Simulation summary

With r2SCAN, we obtain for vanadium replacing tungsten in Mg3WO6 (space group P2_1/c) (substitution level 1/4) an a-axis length of 5.080 Å, a cell parameter along the b axis of 5.294 Å, a c lattice constant of 9.037 Å, an average of the 6 shortest interatomic distances from the doping site of 1.875 Å and an atomic volume change ΔΩ/Ω0 of -1.049 %.
With PBEsol, we obtain for Fe4NiIn2 (space group C2/m) an a-axis length of 7.231 Å, a cell parameter along the b axis of 4.176 Å, a c lattice constant of 6.665 Å, a volumetric mass density of 9.056 g/cm^3, an average nearest-neighbor distance of 2.464 Å and a mean nearest-neighbour (NN) distance of indium for a coordination number of 14 of 2.806 Å.
Calculations on ZnInAlTe4 (space group I-4) with r2SCAN yield an a-axis length of 6.197 Å and a c lattice constant of 11.99 Å.
Calculations on Ag5Cu2 (space group C2/m) with r2SCAN yield an a-axis length of 9.577 Å, a cell parameter along the b axis of 2.875 Å, a c lattice constant of 7.955 Å, a volumetric mass density of 10.11 g/cm^3, an average nearest-neighbor distance of 2.641 Å and a cell angle beta (conventional cell) of 91.45 deg.
With r2SCAN, we obtain for body-centered cubic W an a-axis length of 3.169 Å. Experiment gives it a = 3.165 Å (bcc, 298 K).
With r2SCAN, we obtain for Nb_V (next to 2 Ru and 6 V) in V8Ru (space group I4/mmm) (substitution level 1/24) an a-axis length of 8.989 Å, a c lattice constant of 2.983 Å, an average of the 8 shortest interatomic distances from the doping site of 2.645 Å and an atomic volume change ΔΩ/Ω0 of 1.457 %.
With r2SCAN, we obtain for H_O in CrGaB2O6 (space group R-3) (substitution level 1/24) an a-axis length of 4.597 Å, a c lattice constant of 14.35 Å, an average distance from the impurity site to its closest neighbour of 1.243 Å and an atomic volume change ΔΩ/Ω0 of 1.250 %.
Calculations on Si_Zn in LiNbO3-type ZnTiO3 (substitution level 1/8) with r2SCAN yield an a-axis length of 5.065 Å, a c lattice constant of 13.75 Å, an average of the 6 shortest interatomic distances from the doping site of 1.816 Å and an atomic volume change ΔΩ/Ω0 of -1.159 %.
With PBEsol, we obtain for a (100) film of SrPd2Si2 (about 8 Å thick) an a-axis length of 4.261 Å, a cell parameter along the b axis of 9.957 Å, an average nearest-neighbor distance of 2.554 Å and a distance between the outermost atomic planes of 6.587 Å.
With r2SCAN, we obtain for SrAl2Ge2O8 (space group P-3) an a-axis length of 5.320 Å, a c lattice constant of 7.770 Å, a volumetric mass density of 3.617 g/cm^3, an average nearest-neighbor distance of 1.799 Å and a mean nearest-neighbour (NN) distance of aluminum for a coordination number of 4 of 1.751 Å.
Calculations on Ag2HgGeS2Te2 (space group Fmm2) with PBEsol yield an a-axis length of 8.307 Å, a cell parameter along the b axis of 8.676 Å and a c lattice constant of 11.84 Å.
Calculations on Sc2In3N5 (space group R3m) with r2SCAN yield an a-axis length of 3.507 Å and a c lattice constant of 42.55 Å.
Calculations on LaScPt2 (space group P4/mmm) with r2SCAN yield an a-axis length of 3.435 Å, a c lattice constant of 7.079 Å, a volumetric mass density of 11.41 g/cm^3, an average nearest-neighbor distance of 2.929 Å and a mean nearest-neighbour (NN) distance of lanthanum for a coordination number of 14 of 3.306 Å.
With r2SCAN, we obtain for Zn5In2S8 (space group I-4m2) an a-axis length of 7.691 Å and a c lattice constant of 10.96 Å.
Calculations on Cd_Zn in BaZnPb (space group P6_3/mmc) (substitution level 1/8) with r2SCAN yield an a-axis length of 4.849 Å, a c lattice constant of 9.852 Å, an average of the 3 shortest interatomic distances from the doping site of 2.890 Å and an atomic volume change ΔΩ/Ω0 of 1.069 %.
Calculations on Ag substituting for Pd (site 2 of 3) in La2ScPd4Sb3 (space group P-4m2) (25% Ag) with r2SCAN yield an a-axis length of 4.454 Å, a c lattice constant of 11.67 Å, an average of the 4 shortest interatomic distances from the doping site of 2.765 Å and an atomic volume change ΔΩ/Ω0 of 1.918 %.
Calculations on CaAg2Zn2 (space group I4/mmm) with r2SCAN yield an a-axis length of 4.211 Å and a c lattice constant of 11.26 Å.
With r2SCAN, we obtain for Pt_Pd (6-fold site) in Pd16Se7 (space group I-43m) (substitution level 1/32) an a-axis length of 9.254 Å, an average of the 6 shortest interatomic distances from the doping site of 2.651 Å and an atomic volume change ΔΩ/Ω0 of -0.071 %.
Calculations on GaAlAsSb (space group Cm) with r2SCAN yield an a-axis length of 5.918 Å, a cell parameter along the b axis of 5.335 Å, a c lattice constant of 6.033 Å, a volumetric mass density of 5.813 g/cm^3, an average nearest-neighbor distance of 2.634 Å and a cell angle beta (conventional cell) of 118.4 deg.
Calculations on 2H-SnS2 (space group P-3m1) with r2SCAN+rVV10 yield an a-axis length of 3.661 Å and a c lattice constant of 5.966 Å. In the lab, SnS2 (P-3m1) shows a = 3.645 Å (CdI2 type (C6)).
Calculations on TiCoAl (space group I4mm) with r2SCAN yield an a-axis length of 2.824 Å and a c lattice constant of 10.08 Å.
With r2SCAN, we obtain for Au_Zn in CaPtZnAl2 (space group I4mm) (substitution level 1/9) an a-axis length of 4.164 Å, a c lattice constant of 11.03 Å, an average of the 5 shortest interatomic distances from the doping site of 2.621 Å and an atomic volume change ΔΩ/Ω0 of 0.248 %.
Calculations on Ga_Sn (site 2 of 4) in Sn4Si3Ge5 (space group Cm) (25% Ga-doped) with r2SCAN yield an a-axis length of 21.43 Å, a cell parameter along the b axis of 4.073 Å, a c lattice constant of 6.833 Å, an average of the 4 shortest interatomic distances from the doping site of 2.531 Å and an atomic volume change ΔΩ/Ω0 of -3.899 %.
Calculations on Re_Mn in VMn2Al5 (space group I4/mmm) (substitution level 1/8) with PBEsol yield an a-axis length of 3.823 Å, a c lattice constant of 15.07 Å, an average of the 12 shortest interatomic distances from the doping site of 2.649 Å and an atomic volume change ΔΩ/Ω0 of 1.257 %.
Calculations on CoPd5As (space group P4/mmm) with PBEsol yield an a-axis length of 3.892 Å and a c lattice constant of 6.849 Å.
Calculations on Mn4GeS8 (space group R-3m) with r2SCAN yield an a-axis length of 6.942 Å and a c lattice constant of 17.90 Å.
Calculations on NbRh4Al5 (space group P4/mmm) with r2SCAN yield an a-axis length of 2.961 Å, a c lattice constant of 15.84 Å, a volumetric mass density of 7.643 g/cm^3, an average nearest-neighbor distance of 2.599 Å and a shortest interatomic distance of 2.569 Å.
With r2SCAN, we obtain for Zr2Pt2GaSb (space group Fdd2) an a-axis length of 8.897 Å, a cell parameter along the b axis of 8.902 Å and a c lattice constant of 12.56 Å.
With r2SCAN, we obtain for Cu substituting for Ni in Rb2CdNiF6 (space group Fm-3m) (1 in 4) (remark: not the ground state) an a-axis length of 8.468 Å, an average of the 6 shortest interatomic distances from the doping site of 2.023 Å and an atomic volume change ΔΩ/Ω0 of 0.176 %.
Calculations on FePt2Ni (space group P4/mmm) with PBEsol yield an a-axis length of 3.813 Å and a c lattice constant of 3.631 Å. Measurements on FePt2Ni (P4/mmm) find a = 3.871, c = 3.635 Å (ferronickelplatinum).
With r2SCAN, we obtain for BaPdGe (space group P2_13) an a-axis length of 6.807 Å, a volumetric mass density of 6.663 g/cm^3, an average nearest-neighbor distance of 2.696 Å and a shortest interatomic distance of 2.449 Å. Experiment gives it a = 6.771 Å (single crystal, single-crystal X-ray diffraction).
Calculations on Cu_Ag in 2H-AgAlO2 (substitution level 1/8) with r2SCAN yield an a-axis length of 2.875 Å, a c lattice constant of 12.14 Å, an average of the 2 shortest interatomic distances from the doping site of 1.950 Å and an atomic volume change ΔΩ/Ω0 of -1.274 %.